Ge2Si3C2 in R3m, at 3 GPa by GFN1-xTB (tight binding) → volume 16.0 Å³ per atom
Y3PdIn5 in P-62m, -0.75% uniaxial strain along [1-100] by r2SCAN → volume 23.9 Å³ per atom
ZnCd4S4Se in P1, -1.5% uniaxial strain along [010] by PBEsol → volume 24.1 Å³ per atom
Ti3TaCN in Amm2 by MACE-MPA-0 (machine-learned potential) → volume 13.0 Å³ per atom
Ti2Mo3 in C2/m by r2SCAN → volume 15.9 Å³ per atom
NiPd2Sn4 in Cm, -1.5% biaxial strain in the (010) plane by r2SCAN → volume 19.5 Å³ per atom
CsKNaSb in P-3m1 by PBEsol → volume 40.3 Å³ per atom
BeHgSi2N4 in C222 by PBEsol → volume 14.9 Å³ per atom
BaZnO2 in P4/nmm by r2SCAN → volume 15.1 Å³ per atom [expt.: BaZnO2 (P3121): volume 17.00 Å³/atom (diffraction)]
HfRhP in Pnma, +1.5% biaxial strain in the (001) plane by SevenNet-0 (machine-learned potential) → volume 15.4 Å³ per atom
W2VSnS8 in Imm2, -2.25% biaxial strain in the (010) plane by HSE06+D3(BJ) → volume 17.2 Å³ per atom
VRh in Pmma by N12 → volume 13.3 Å³ per atom [expt.: VRh (P4/mmm): volume 13.58 Å³/atom (diffraction)]